With r2SCAN, we obtain for Co₂TeSe₃ (space group P2₁) a compression modulus of 79 GPa.

With PBEsol+DMFT at 600 K, we obtain for Li₂MnSe₂ (space group Pmma) (double counting: following, kelvin: 600) a relative DMFT spectral weight of the magnetic ions at the poorer gap edge (taken as 0 for no gap or a gap set by a wide band) of 30 %.

With r2SCAN, we obtain for LuPtSi (space group P6̄2m) a ΔEf of -1.18 eV per atom.

Measurements on SrCu2O2 (I41/amd) find a density of 5.51 g/cm³ (single crystal, direct density measurement). Calculations on SrCu₂O₂ (space group I4₁/amd) with r2SCAN+rVV10 yield a mass per unit volume of 5.71 g/cm³ and a cohesive energy of 4.73 eV per atom.

With r2SCAN, we obtain for LuHfC (space group P3m1) a calculated energy gap of 0.00 eV.

With r2SCAN, we obtain for LiIO4 (space group P2/c) a mass per unit volume of 4.90 g/cm³, an energy relative to competing phases of 112 meV per atom and a cohesive energy of 3.09 eV per atom.

With r2SCAN, we obtain for CsCo2F6 (space group Fd-3m) a current spin polarization P (maximized over direction) of 0.0 %, a maximal altermagnetic spin-splitting energy of 0.00 eV, an avg. altermagnetic splitting ΔE_avg of 0.000 eV and an altermagnetic (AM) stabilisation energy ΔE = min(E_non-AM) − min(EAM) of -236.4 meV per magnetic atom.

Experimentally, Fe2TiO4 (Fd-3m) has a volume of 11.14 Å³/atom (diffraction). Calculations on inverse spinel Fe₂TiO₄ (space group Imma) with r2SCAN yield a volume per atom of 10.9 A^3/atom.